CuAu2TaTe4 (P31) by r2SCAN → κ_L along a at 300 K (BTE, r2SCAN) 1.56 W/m-K, lattice thermal cond. κ_latt ∥ b (T = 300 K, r2SCAN, Boltzmann eq.) 1.56 W/m-K, c-axis κ_lat at 300 K from first-principles Boltzmann transport (r²SCAN) 1.57 W/m-K, cutoff MFP giving half of the total lattice thermal conductivity at 300 K by the BTE with the r2SCAN meta-GGA 122.8 nm, r2SCAN-BTE orientationally averaged lattice thermal conductivity at 300 K in the isotopically pure limit 1.56 W/m-K, 4ph scattering rate Γ_4ph normalised by the total rate for heat-carrying modes at 300 K (BTE with r2SCAN force constants) 11.7 %
CaCuSF (P4/nmm) by r2SCAN → κ_L along a at 300 K (BTE, r2SCAN) 2.49 W/m-K, lattice thermal cond. κ_latt ∥ b (T = 300 K, r2SCAN, Boltzmann eq.) 2.49 W/m-K, c-axis κ_lat at 300 K from first-principles Boltzmann transport (r²SCAN) 0.93 W/m-K, cutoff MFP giving half of the total lattice thermal conductivity at 300 K by the BTE with the r2SCAN meta-GGA 2.8 nm, r2SCAN-BTE orientationally averaged lattice thermal conductivity at 300 K in the isotopically pure limit 1.98 W/m-K, 4ph scattering rate Γ_4ph normalised by the total rate for heat-carrying modes at 300 K (BTE with r2SCAN force constants) 23.0 %
magnesium metasilicate post-perovskite (Cmcm) by r2SCAN → κ_L along a at 300 K (BTE, r2SCAN) 25.45 W/m-K, lattice thermal cond. κ_latt ∥ b (T = 300 K, r2SCAN, Boltzmann eq.) 9.96 W/m-K, c-axis κ_lat at 300 K from first-principles Boltzmann transport (r²SCAN) 15.89 W/m-K, cutoff MFP giving half of the total lattice thermal conductivity at 300 K by the BTE with the r2SCAN meta-GGA 12.2 nm, r2SCAN-BTE orientationally averaged lattice thermal conductivity at 300 K in the isotopically pure limit 17.43 W/m-K, 4ph scattering rate Γ_4ph normalised by the total rate for heat-carrying modes at 300 K (BTE with r2SCAN force constants) 9.1 % [measured: MgSiO3 (enstatite, Pbca): thermal conductivity = 4.34 W/(m K) (293 K), thermal conductivity = 4.47 W/(m K) (293 K)]
RbBaSnNbO6 (P4/nmm) by r2SCAN → κ_L along a at 300 K (BTE, r2SCAN) 10.67 W/m-K, lattice thermal cond. κ_latt ∥ b (T = 300 K, r2SCAN, Boltzmann eq.) 10.67 W/m-K, c-axis κ_lat at 300 K from first-principles Boltzmann transport (r²SCAN) 8.94 W/m-K, cutoff MFP giving half of the total lattice thermal conductivity at 300 K by the BTE with the r2SCAN meta-GGA 41.0 nm, r2SCAN-BTE orientationally averaged lattice thermal conductivity at 300 K in the isotopically pure limit 10.24 W/m-K, 4ph scattering rate Γ_4ph normalised by the total rate for heat-carrying modes at 300 K (BTE with r2SCAN force constants) 4.0 %
MgAl2SiN4 (I-42m) by r2SCAN → κ_L along a at 300 K (BTE, r2SCAN) 125.68 W/m-K, lattice thermal cond. κ_latt ∥ b (T = 300 K, r2SCAN, Boltzmann eq.) 125.68 W/m-K, c-axis κ_lat at 300 K from first-principles Boltzmann transport (r²SCAN) 118.84 W/m-K, cutoff MFP giving half of the total lattice thermal conductivity at 300 K by the BTE with the r2SCAN meta-GGA 169.1 nm, r2SCAN-BTE orientationally averaged lattice thermal conductivity at 300 K in the isotopically pure limit 131.51 W/m-K, 4ph scattering rate Γ_4ph normalised by the total rate for heat-carrying modes at 300 K (BTE with r2SCAN force constants) 1.8 %
MgPtTeO6 (P-31c) by r2SCAN → κ_L along a at 300 K (BTE, r2SCAN) 22.92 W/m-K, lattice thermal cond. κ_latt ∥ b (T = 300 K, r2SCAN, Boltzmann eq.) 22.92 W/m-K, c-axis κ_lat at 300 K from first-principles Boltzmann transport (r²SCAN) 5.83 W/m-K, cutoff MFP giving half of the total lattice thermal conductivity at 300 K by the BTE with the r2SCAN meta-GGA 56.6 nm, r2SCAN-BTE orientationally averaged lattice thermal conductivity at 300 K in the isotopically pure limit 17.66 W/m-K, 4ph scattering rate Γ_4ph normalised by the total rate for heat-carrying modes at 300 K (BTE with r2SCAN force constants) 4.1 %
ordered CuInTe1.5S0.5 (C2) by r2SCAN+rVV10 → κ_L along a at 300 K (BTE, r2SCAN) 5.81 W/m-K, lattice thermal cond. κ_latt ∥ b (T = 300 K, r2SCAN, Boltzmann eq.) 5.40 W/m-K, c-axis κ_lat at 300 K from first-principles Boltzmann transport (r²SCAN) 5.65 W/m-K, cutoff MFP giving half of the total lattice thermal conductivity at 300 K by the BTE with the r2SCAN meta-GGA 121.5 nm, r2SCAN-BTE orientationally averaged lattice thermal conductivity at 300 K in the isotopically pure limit 5.67 W/m-K, 4ph scattering rate Γ_4ph normalised by the total rate for heat-carrying modes at 300 K (BTE with r2SCAN force constants) 15.5 %
HgCd2ZnSb4 (I212121) by r2SCAN → κ_L along a at 300 K (BTE, r2SCAN) 1.48 W/m-K, lattice thermal cond. κ_latt ∥ b (T = 300 K, r2SCAN, Boltzmann eq.) 1.33 W/m-K, c-axis κ_lat at 300 K from first-principles Boltzmann transport (r²SCAN) 1.15 W/m-K, cutoff MFP giving half of the total lattice thermal conductivity at 300 K by the BTE with the r2SCAN meta-GGA 50.7 nm, r2SCAN-BTE orientationally averaged lattice thermal conductivity at 300 K in the isotopically pure limit 1.32 W/m-K, 4ph scattering rate Γ_4ph normalised by the total rate for heat-carrying modes at 300 K (BTE with r2SCAN force constants) 14.1 %
GaAlO3 (Pna2_1) by r2SCAN → κ_L along a at 300 K (BTE, r2SCAN) 4.85 W/m-K, lattice thermal cond. κ_latt ∥ b (T = 300 K, r2SCAN, Boltzmann eq.) 3.95 W/m-K, c-axis κ_lat at 300 K from first-principles Boltzmann transport (r²SCAN) 4.08 W/m-K, cutoff MFP giving half of the total lattice thermal conductivity at 300 K by the BTE with the r2SCAN meta-GGA 29.6 nm, r2SCAN-BTE orientationally averaged lattice thermal conductivity at 300 K in the isotopically pure limit 4.34 W/m-K, 4ph scattering rate Γ_4ph normalised by the total rate for heat-carrying modes at 300 K (BTE with r2SCAN force constants) 10.7 %
4H-tin disulfide by r2SCAN+rVV10 → κ_L along a at 300 K (BTE, r2SCAN) 15.90 W/m-K, lattice thermal cond. κ_latt ∥ b (T = 300 K, r2SCAN, Boltzmann eq.) 15.90 W/m-K, c-axis κ_lat at 300 K from first-principles Boltzmann transport (r²SCAN) 1.85 W/m-K, cutoff MFP giving half of the total lattice thermal conductivity at 300 K by the BTE with the r2SCAN meta-GGA 60.6 nm, r2SCAN-BTE orientationally averaged lattice thermal conductivity at 300 K in the isotopically pure limit 11.44 W/m-K, 4ph scattering rate Γ_4ph normalised by the total rate for heat-carrying modes at 300 K (BTE with r2SCAN force constants) 4.4 % [measured: SnS2 (P-3m1): thermal conductivity = 3.45 W/(m K) (nanostructure, 16 nm, in the basal plane, 295 K, microfabricated thermoelectric measurement platform)]
ordered NaInBiSb2.5As0.5 (Pmn2_1) by r2SCAN → κ_L along a at 300 K (BTE, r2SCAN) 1.44 W/m-K, lattice thermal cond. κ_latt ∥ b (T = 300 K, r2SCAN, Boltzmann eq.) 0.34 W/m-K, c-axis κ_lat at 300 K from first-principles Boltzmann transport (r²SCAN) 0.36 W/m-K, cutoff MFP giving half of the total lattice thermal conductivity at 300 K by the BTE with the r2SCAN meta-GGA 12.4 nm, r2SCAN-BTE orientationally averaged lattice thermal conductivity at 300 K in the isotopically pure limit 0.72 W/m-K, 4ph scattering rate Γ_4ph normalised by the total rate for heat-carrying modes at 300 K (BTE with r2SCAN force constants) 14.7 %
Lu2CrTh3O12 (Cm) by r2SCAN → κ_L along a at 300 K (BTE, r2SCAN) 2.61 W/m-K, lattice thermal cond. κ_latt ∥ b (T = 300 K, r2SCAN, Boltzmann eq.) 2.41 W/m-K, c-axis κ_lat at 300 K from first-principles Boltzmann transport (r²SCAN) 2.41 W/m-K, cutoff MFP giving half of the total lattice thermal conductivity at 300 K by the BTE with the r2SCAN meta-GGA 33.6 nm, r2SCAN-BTE orientationally averaged lattice thermal conductivity at 300 K in the isotopically pure limit 2.48 W/m-K, 4ph scattering rate Γ_4ph normalised by the total rate for heat-carrying modes at 300 K (BTE with r2SCAN force constants) 6.4 %
Be3SeS2 (Cc) by r2SCAN → κ_L along a at 300 K (BTE, r2SCAN) 55.26 W/m-K, lattice thermal cond. κ_latt ∥ b (T = 300 K, r2SCAN, Boltzmann eq.) 49.75 W/m-K, c-axis κ_lat at 300 K from first-principles Boltzmann transport (r²SCAN) 56.81 W/m-K, cutoff MFP giving half of the total lattice thermal conductivity at 300 K by the BTE with the r2SCAN meta-GGA 311.6 nm, r2SCAN-BTE orientationally averaged lattice thermal conductivity at 300 K in the isotopically pure limit 62.50 W/m-K, 4ph scattering rate Γ_4ph normalised by the total rate for heat-carrying modes at 300 K (BTE with r2SCAN force constants) 3.1 %
15R-zinc sulfide by r2SCAN → κ_L along a at 300 K (BTE, r2SCAN) 32.51 W/m-K, lattice thermal cond. κ_latt ∥ b (T = 300 K, r2SCAN, Boltzmann eq.) 32.51 W/m-K, c-axis κ_lat at 300 K from first-principles Boltzmann transport (r²SCAN) 32.77 W/m-K, cutoff MFP giving half of the total lattice thermal conductivity at 300 K by the BTE with the r2SCAN meta-GGA 319.7 nm, r2SCAN-BTE orientationally averaged lattice thermal conductivity at 300 K in the isotopically pure limit 35.81 W/m-K, 4ph scattering rate Γ_4ph normalised by the total rate for heat-carrying modes at 300 K (BTE with r2SCAN force constants) 21.4 % [measured: ZnS (wurtzite, P63mc): thermal conductivity = 27 W/(m K) (in the basal plane); ZnS (zincblende, F-43m): thermal conductivity = 26.4 W/(m K) (273 K, mineral)]
ordered Cu2Cd0.5Zn0.5SnS4 (P-42m) by r2SCAN → κ_L along a at 300 K (BTE, r2SCAN) 7.42 W/m-K, lattice thermal cond. κ_latt ∥ b (T = 300 K, r2SCAN, Boltzmann eq.) 7.42 W/m-K, c-axis κ_lat at 300 K from first-principles Boltzmann transport (r²SCAN) 5.97 W/m-K, cutoff MFP giving half of the total lattice thermal conductivity at 300 K by the BTE with the r2SCAN meta-GGA 177.0 nm, r2SCAN-BTE orientationally averaged lattice thermal conductivity at 300 K in the isotopically pure limit 7.04 W/m-K, 4ph scattering rate Γ_4ph normalised by the total rate for heat-carrying modes at 300 K (BTE with r2SCAN force constants) 18.9 %
magnesium cobaltite (MgCo2O4) (P2/m) by r2SCAN → κ_L along a at 300 K (BTE, r2SCAN) 34.55 W/m-K, lattice thermal cond. κ_latt ∥ b (T = 300 K, r2SCAN, Boltzmann eq.) 46.86 W/m-K, c-axis κ_lat at 300 K from first-principles Boltzmann transport (r²SCAN) 15.39 W/m-K, cutoff MFP giving half of the total lattice thermal conductivity at 300 K by the BTE with the r2SCAN meta-GGA 38.0 nm, r2SCAN-BTE orientationally averaged lattice thermal conductivity at 300 K in the isotopically pure limit 31.94 W/m-K, 4ph scattering rate Γ_4ph normalised by the total rate for heat-carrying modes at 300 K (BTE with r2SCAN force constants) 4.2 %
Lu4HfGe2O12 (Cm) by r2SCAN → κ_L along a at 300 K (BTE, r2SCAN) 10.76 W/m-K, lattice thermal cond. κ_latt ∥ b (T = 300 K, r2SCAN, Boltzmann eq.) 13.08 W/m-K, c-axis κ_lat at 300 K from first-principles Boltzmann transport (r²SCAN) 11.38 W/m-K, cutoff MFP giving half of the total lattice thermal conductivity at 300 K by the BTE with the r2SCAN meta-GGA 98.3 nm, r2SCAN-BTE orientationally averaged lattice thermal conductivity at 300 K in the isotopically pure limit 11.81 W/m-K, 4ph scattering rate Γ_4ph normalised by the total rate for heat-carrying modes at 300 K (BTE with r2SCAN force constants) 2.8 %
Ag2MgSiTe4 (Pc) by r2SCAN → κ_L along a at 300 K (BTE, r2SCAN) 0.82 W/m-K, lattice thermal cond. κ_latt ∥ b (T = 300 K, r2SCAN, Boltzmann eq.) 0.73 W/m-K, c-axis κ_lat at 300 K from first-principles Boltzmann transport (r²SCAN) 0.88 W/m-K, cutoff MFP giving half of the total lattice thermal conductivity at 300 K by the BTE with the r2SCAN meta-GGA 66.2 nm, r2SCAN-BTE orientationally averaged lattice thermal conductivity at 300 K in the isotopically pure limit 0.82 W/m-K, proportion of the scattering of heat-conducting phonons due to four-phonon processes at 300 K with the r²SCAN meta-GGA 25 %
vanadium monosulfide (VS) (P6_3/mmc) by r2SCAN (remark: without scattering by spins) → κ_L along a at 300 K (BTE, r2SCAN) 16.10 W/m-K, lattice thermal cond. κ_latt ∥ b (T = 300 K, r2SCAN, Boltzmann eq.) 17.15 W/m-K, c-axis κ_lat at 300 K from first-principles Boltzmann transport (r²SCAN) 24.15 W/m-K, r2SCAN-BTE orientationally averaged lattice thermal conductivity at 300 K in the isotopically pure limit 19.22 W/m-K, lattice thermal conductivity along the most conductive direction at 300 K (BTE, r2SCAN) 24.15 W/m-K
alpha-tin selenide by r2SCAN+rVV10 → κ_L along a at 300 K (BTE, r2SCAN) 0.94 W/m-K, lattice thermal cond. κ_latt ∥ b (T = 300 K, r2SCAN, Boltzmann eq.) 2.88 W/m-K, c-axis κ_lat at 300 K from first-principles Boltzmann transport (r²SCAN) 1.43 W/m-K, cutoff MFP giving half of the total lattice thermal conductivity at 300 K by the BTE with the r2SCAN meta-GGA 13.3 nm, r2SCAN-BTE orientationally averaged lattice thermal conductivity at 300 K in the isotopically pure limit 1.79 W/m-K, 4ph scattering rate Γ_4ph normalised by the total rate for heat-carrying modes at 300 K (BTE with r2SCAN force constants) 15.7 % [measured: thermal conductivity = 1 W/(m K) (polycrystal, 95% dense, 295 K, laser flash), thermal conductivity = 1.7 W/(m K) (along c, 300 K, PPMS thermal transport option and laser flash)]
TmCuZnS3 (P-1) by r2SCAN+rVV10 → κ_L along a at 300 K (BTE, r2SCAN) 1.37 W/m-K, lattice thermal cond. κ_latt ∥ b (T = 300 K, r2SCAN, Boltzmann eq.) 1.47 W/m-K, c-axis κ_lat at 300 K from first-principles Boltzmann transport (r²SCAN) 1.49 W/m-K, cutoff MFP giving half of the total lattice thermal conductivity at 300 K by the BTE with the r2SCAN meta-GGA 32.8 nm, r2SCAN-BTE orientationally averaged lattice thermal conductivity at 300 K in the isotopically pure limit 1.48 W/m-K, 4ph scattering rate Γ_4ph normalised by the total rate for heat-carrying modes at 300 K (BTE with r2SCAN force constants) 17.6 %
InGeSe3 (P-31m) by r2SCAN+rVV10 → κ_L along a at 300 K (BTE, r2SCAN) 4.56 W/m-K, lattice thermal cond. κ_latt ∥ b (T = 300 K, r2SCAN, Boltzmann eq.) 4.56 W/m-K, c-axis κ_lat at 300 K from first-principles Boltzmann transport (r²SCAN) 1.29 W/m-K, cutoff MFP giving half of the total lattice thermal conductivity at 300 K by the BTE with the r2SCAN meta-GGA 52.4 nm, r2SCAN-BTE orientationally averaged lattice thermal conductivity at 300 K in the isotopically pure limit 3.50 W/m-K, 4ph scattering rate Γ_4ph normalised by the total rate for heat-carrying modes at 300 K (BTE with r2SCAN force constants) 6.0 %
ordered In0.2Ga0.8N (P2_1) by r2SCAN → κ_L along a at 300 K (BTE, r2SCAN) 70.42 W/m-K, lattice thermal cond. κ_latt ∥ b (T = 300 K, r2SCAN, Boltzmann eq.) 81.98 W/m-K, c-axis κ_lat at 300 K from first-principles Boltzmann transport (r²SCAN) 65.83 W/m-K, cutoff MFP giving half of the total lattice thermal conductivity at 300 K by the BTE with the r2SCAN meta-GGA 403.9 nm, r2SCAN-BTE orientationally averaged lattice thermal conductivity at 300 K in the isotopically pure limit 79.55 W/m-K, 4ph scattering rate Γ_4ph normalised by the total rate for heat-carrying modes at 300 K (BTE with r2SCAN force constants) 3.6 % [measured: In0.2Ga0.8N (alloy, P63mc): thermal conductivity = 4.7 W/(m K) (film, doped, 125 nm, along c, 295 K, time-domain thermoreflectance)]
PdF2-type magnesium fluoride by r2SCAN → κ_L along a at 300 K (BTE, r2SCAN) 9.76 W/m-K, lattice thermal cond. κ_latt ∥ b (T = 300 K, r2SCAN, Boltzmann eq.) 9.76 W/m-K, c-axis κ_lat at 300 K from first-principles Boltzmann transport (r²SCAN) 9.76 W/m-K, cutoff MFP giving half of the total lattice thermal conductivity at 300 K by the BTE with the r2SCAN meta-GGA 8.8 nm, r2SCAN-BTE orientationally averaged lattice thermal conductivity at 300 K in the isotopically pure limit 9.86 W/m-K, 4ph scattering rate Γ_4ph normalised by the total rate for heat-carrying modes at 300 K (BTE with r2SCAN force constants) 6.0 % [measured: MgF2 (P42/mnm): thermal conductivity = 21 W/(m K) (single crystal, in the basal plane), thermal conductivity = 30 W/(m K) (single crystal, along c)]